Computed values

Within vdW-DF3-opt1, tin rhenium sulfide (SnReS4) (space group R3m) is found to have a volume of 19.7 Å³ per atom.

Si5C3 (space group R3m) (-1% uniaxial strain along [0001]) was studied in HSE12s, where its volume equals 12.1 Å³ per atom.

In the lab, unstrained BiInO3 (Pna21) shows a volume of 13.99 Å³/atom (diffraction). Within hybrid DFT (HSE06), orthorhombic perovskite bismuth indate (space group Pna21) (+0.5% biaxial strain in the (010) plane) is found to have a volume of 14.3 Å³ per atom.

Ga2Al3As4P (space group R3m) was studied in DFT (r2SCAN), where its volume equals 22.3 Å³ per atom.